Computed values

| formula | space group | system | experimental value | theory | remark | result |
|---|---|---|---|---|---|---|
| alpha-bismuth(III) selenide | - | - | bulk modulus 53 GPa (rhombohedral tetradymite, 300 K, high-pressure powder XRD) | PET-OMAD-S+D3(BJ) (machine-learned potential) | - | bulk modulus 48 GPa |
| Ca3Pb | Pm-3m | -1.6% uniaxial strain along [001] | - | PET-OMAD-S (machine-learned potential) | - | volume 30.9 Å³ per atom |
| Cu₂Al₂SbPCl₂ | C2, no. 5 | biaxial ε_∥ = -1.6%, (100) plane | - | GLLB-SC | - | theoretical band gap 2.27 eV |
| Sc₄InBAs₆ | P3m1, no. 156 | - | - | r²SCAN | - | volume 24.6 Å³ per atom |
| cupric oxide | P4₂/mmc, no. 131 | biaxial ε_∥ = -4.5%, (001) plane | - | PBEsol | - | density of states within about 0.2 eV of the Fermi level 0.577 states/eV per atom; mean Fermi velocity 2.898 10⁵ m/s |
| α-cristobalite SiO2 | P43212 | +2% uniaxial strain along [110] | unstrained SiO2 (P41212): volume 14.11 Å³/atom (10 K, diffraction) | Vashishta (force field) | - | volume 13.7 Å³ per atom |
| KNaTa₂O₆ | P4/mmm, no. 123 | - | - | SevenNet-0 (machine-learned potential) | - | formation energy -2.69 eV per atom |
| CaSc₂Ge₂ | P4mm, no. 99 | - | - | PBE | doubtful: the gap is so narrow that the bands may be crossed or inverted | theoretical smallest direct gap 0.585 eV |
| HfSSe | - | free-standing 2D crystal, +1.6% uniaxial strain along the shortest lattice vector | - | PBE | - | ionization potential 5.92 eV |
| manganese dioxide | P4₂nm, no. 102 | biaxial ε_∥ = -1.5%, (001) plane | unstrained MnO2 (β): band gap 0.26 eV (thermal gap from intrinsic conduction, intrinsic conductivity vs temperature) | PBE | - | theoretical band gap 0.42 eV |
| aluminum tantalate | P-4m2, no. 115 | - | - | LDA | - | formation energy -3.17 eV per atom |
| Rb3Na2Br5 | I4/mmm | at 2 GPa | - | SevenNet-l3i5 (machine-learned potential) | - | volume 33.6 Å³ per atom |